FeZnO2 (P4mm) | r2SCAN+rVV10 (remark: doubtful: it relaxed to a cell whose proportions differ from the given one's by over 8%) | D(E) averaged from about 0.2 eV below to about 0.2 eV above E_F 0.186 states/eV per atom | mean magnitude of the group velocity on the Fermi surface 3.007 10⁵ m/s | spin polarization ratio near the Fermi energy -31.94 % | maximum local spin moment 3.348 Bohr magnetons
Ho8CoGa3 (P63mc) | DFT-PBE | formation energy from the elements -0.41 eV/atom
Y3TaO7 (C2221) | r2SCAN+rVV10 | calculated band gap 4.00 eV
CuPt-ordered GaAs0.5Sb0.5 (R3m), at 4.5 GPa | DFT-PBE | cell length a 4.138 Å | lattice constant c 20.30 Å | volumetric mass density 5.564 g cm⁻³ | average nearest-neighbor distance ⟨d_NN⟩ 2.491 Å | minimum first-shell distance around Ga 2.444 Å | longest Ga–X distance (X = first-shell neighbor) 2.620 Å
Zr4Al3 (P6/mmm), -2.4% biaxial strain in the (0001) plane | DFT-PBE | cell volume per atom 19.1 A^3/atom
Mn2AlAs3 (P-6m2), at 9 GPa | DFT (LDA) | calculated band gap 0.00 eV
Pb2ZrSnO6 (I4/m) | DFT-PBEsol | hole effective mass m_h* harmonically averaged over directions 0.833 m0
Sc2PtPdBi2 (R3m) | DFT-HSE06 | calculated direct band gap 0.197 eV
Sr3CdF8 (Pm-3m) | PET-MAD-S 1.6 (machine-learned potential) | lowest q = 0 optical phonon frequency ν_opt (minus sign if imaginary) 51.53 cm⁻¹
FeMg3S8 (R-3), -3% biaxial strain in the (11-20) plane | PET-OMat-S (machine-learned potential) | energy relative to the unstrained structure 15.53 meV atom⁻¹ | mean biaxial stress (tension positive) -4.948 GPa
ordered Cd0.5Zn0.5Se0.75Te0.25 (Pmm2) | PET-MAD-S 1.6 (machine-learned potential) | bulk modulus B_0 50 GPa
Fe (Fm-3m) | DFT-PBE (remark: doubtful) | cell volume per atom 10.3 A^3/atom [experiment: volume 11.58 Å³/atom (diffraction)]
NaInTe2 (I4/mcm), at 0.5 GPa | DFT-r2SCAN | cell length a 8.309 Å | lattice constant c 7.214 Å | volumetric mass density 5.241 g cm⁻³ | average nearest-neighbor distance ⟨d_NN⟩ 2.999 Å | minimum first-shell distance around Na 3.532 Å | longest Na–X distance (X = first-shell neighbor) 3.607 Å [experiment: NaInTe2 (I4/mcm) at ambient pressure: a = 8.33, c = 7.27 Å]
ordered Si1.5Ge0.5C (I-4m2), -1.5% biaxial strain in the (001) plane | DFT-PBEsol | cell volume per atom 12.8 A^3/atom
MnBr2 (C2/m), +1.6% biaxial strain in the (001) plane | LDA+U | magnetic moment per atom 0.00 μB per atom
CsAlMo2O8 (P-3m1) | HSE06@PBE | calculated band gap 5.74 eV
Y3In5N8 (Cmm2) | PW91 (remark: doubtful) | hole effective mass m_h* harmonically averaged over directions 0.531 m0
MoTe2, 2D form, -1% biaxial strain in its plane | DFT-r2SCAN | conduction band minimum below the vacuum level 3.81 eV
Li2SbOF5 (P31), +0.8% biaxial strain in the (0001) plane | DFT-PBE | energy relative to the unstrained structure -0.052 meV atom⁻¹ | mean biaxial stress (tension positive) 0.591 GPa
AlBN2 (R3m), +1% biaxial strain in the (0001) plane | DFT-r2SCAN | lowest q = 0 optical phonon frequency ν_opt (minus sign if imaginary) 316.5 cm⁻¹
Ba2MgB6O12 (R-3), at 4.5 GPa | HSE06@PBE | calculated direct band gap 7.770 eV
MgCu3O4 (P3m1) | PET-OMat-S (machine-learned potential) (remark: without LO-TO splitting) | maximum zone-center phonon frequency (no LO-TO splitting) 564 cm⁻¹
HgSnSiO (R3m) | DFT-r2SCAN | volumetric mass density 6.534 g cm⁻³ | average nearest-neighbor distance ⟨d_NN⟩ 2.224 Å | cell length a 4.111 Å | lattice constant c 18.93 Å | mean bond length between the Si site and its 4 nearest neighbours 2.516 Å
MoNbN2 (P3m1), at 10 GPa | DFT-r2SCAN | D(E) averaged from about 0.4 eV below to about 0.4 eV above E_F 0.377 states/eV per atom
BiSe (Fm-3m) | GFN1-xTB (tight binding) | energy per atom referenced to the P-3m1 structure 152.7 meV atom⁻¹
HfO2 (P42/nmc), -2% biaxial strain in the (001) plane | GW (G₀W₀@PBE) | calculated direct band gap 6.431 eV [experiment: unstrained HfO2 (monoclinic, P21/c): smallest direct gap 5.61 eV (powder, 300 K, diffuse reflectance)]
WMoTe4 (Pmmn), +1.5% uniaxial strain along [001] | DFT (LDA) | calculated band gap 0.73 eV
Sr2ZnBi2 (Ibam), -1.2% uniaxial strain along [001] | PBE+D3 | D(E) averaged from about 0.2 eV below to about 0.2 eV above E_F 0.097 states/eV per atom | energy relative to the unstrained structure 0.814 meV atom⁻¹ | uniaxial stress σ (positive in tension) -0.667 GPa
AgBiCl4 (C2/m) | optB88-vdW | isotropic shear modulus μ (Hill approximation) 8.12 GPa | VRH-averaged elastic modulus E 22.08 GPa | polycrystalline Poisson's ratio ν (Hill average) 0.360
α-Si3N4 (P31c) | DFT-HSE06 | calculated band gap 6.11 eV [experiment: optical gap 5.6 eV (powder, diffuse reflectance edge)]
K2BaMgP2O8 (P-3m1), -0.5% biaxial strain in the (0001) plane | DFT-r2SCAN | cell length a 5.398 Å | lattice constant c 7.234 Å | volumetric mass density 3.909 g cm⁻³ | average nearest-neighbor distance ⟨d_NN⟩ 1.827 Å | minimum first-shell distance around Mg 2.101 Å | longest Mg–X distance (X = first-shell neighbor) 2.101 Å
ordered W0.5Mo0.5Se0.5Te1.5 (P3m1), at 2 GPa | GW (G₀W₀@PBE) (remark: doubtful) | calculated direct band gap 1.157 eV